| Formula | Symmetry | System | measured | Method | Remark | Result |
|---|---|---|---|---|---|---|
| ZrSi3Ge4 | P3m1 | - | - | SevenNet-0 (machine-learned potential) | doubtful: it relaxed to a cell whose proportions differ from the given one's by over 8% | volume 22.9 Å³ per atom |
| Ag₃Cu₃Bi₂ | Pmm2, No. 25 | - | - | PET-OMat-S (machine-learned potential) | - | volume 19.0 Å³ per atom |
| VPtNi | Imm2, No. 44 | -2.4% biaxial strain in the (010) plane | - | DFT-PBEsol | - | density of states within about 0.2 eV of the Fermi level 0.784 states/eV per atom; mean Fermi velocity 3.842 10⁵ m/s |
| Li2FeCoO4 | C2/m | - | - | DFT-PBEsol | - | volume 8.4 Å³ per atom |
| ordered W₀.₅Mo₀.₅S₂ | P6̄m2, No. 187 | - | - | PBEsol+D3(BJ) | - | static permittivity 13.1 |
| zirconium tetrachloride (ZrCl₄) | P2/c, No. 13 | +0.75% biaxial strain in the (010) plane | ZrCl4 (P2/c): a = 6.361, b = 7.407, c = 6.256 Å (X-ray diffraction, on the paper's own axes); unstrained ZrCl4 (monoclinic, P2/c): density 2.8 g/cm³ | PBE+D3(BJ) | - | lattice constant a 6.372 Å; lattice constant b 7.367 Å; lattice constant c 6.255 Å; density 2.782 g/cm³; mean distance to the nearest neighbour 2.397 Å; shortest distance from Cl to its first shell of neighbours 2.326 Å |
| Ta3Hf2MnSb2 | Pm | - | - | SevenNet-0 (machine-learned potential) | - | energy of formation -0.07 eV per atom |
| W₂MoSi₆ | C222, No. 21 | +4.5% uniaxial strain along [100] | - | DFT-PBE | - | volume 14.0 Å³ per atom |
| Ba2TiSnO6 | P4/mmm | +1.2% uniaxial strain along [001] | - | HSEsol | - | calculated band gap 3.07 eV |
| GeSi₂P₄ | P2₁/m, No. 11 | +2.4% biaxial strain in the (100) plane, other dimensions held | - | DFT-PBEsol | - | calculated band gap 0.00 eV |
| InGa₃Se₂S₂ | P3m1, No. 156 | -1.5% biaxial strain in the (0001) plane | - | PBE+D4 | - | energy relative to the unstrained cell 3.983 meV/atom; mean in-plane stress, positive in tension -1.800 GPa |
| V₃Re₇ | P3m1, No. 156 | - | - | DFT-r2SCAN | - | energy of formation 0.11 eV per atom |
| Pb₇S₄Se₃ | R3̄m, No. 166 | R-3m order with 43% unlike pairs | - | PET-OMat-S (machine-learned potential) | - | volume 28.3 Å³ per atom |
| CsKHfF₆ | P3m1, No. 156 | on the lattice of CsRbHfF6 | - | WC | - | calculated smallest direct gap 7.410 eV |
| InCu₇O₄ | C2/m, No. 12 | +0.75% biaxial strain in the (001) plane | - | DFT-r2SCAN | - | volume 14.3 Å³ per atom |
| bcc iron | Im3̄m, No. 229 | +3% biaxial strain in the (111) plane | unstrained Fe (Im-3m): volume 11.77 Å³/atom (300 K, diffraction) | MEAM (force field) | - | volume 12.3 Å³ per atom |